Computed values

## corundum-type In2O3 [R-3c]
GGA-PBE results
calculated band gap: 1.26 eV
experimental value: optical gap = 3.7 eV (corundum (α))

## W₄SeS₇ [R3m, #160], -0.5% biaxial strain in the (0001) plane
GFN1-xTB (tight binding) results
calculated band gap: 1.72 eV

## NbMo3 [P2/m]
GGA-PBE results
calculated band gap: 0.00 eV

## B₂S₂Te [I4₁md, #109], at 1.5 GPa
mBJ results
calculated band gap: 2.42 eV

## In₂CdTe₄ [Fmm2, #42]
GGA-PBE results
calculated band gap: 0.55 eV
experimental value: In2CdTe4 (I-4): band gap = 1.15 eV (293 K, indirect, unpolarized, optical absorption)

## ErTaP2Cl2 [R-3m], at 6 GPa
HSE03 results
calculated band gap: 0.00 eV

## AlInSb₂ [P3m1, #156], +2% uniaxial strain along [11-20]
HSE06 hybrid DFT results
calculated band gap: 0.79 eV

## wurtzite CdTe [P63mc]
HSE06@PBE results
calculated band gap: 1.54 eV
experimental value: CdTe (wurtzite, P63mc): band gap = 1.53 eV (nanostructure, micro-photoluminescence)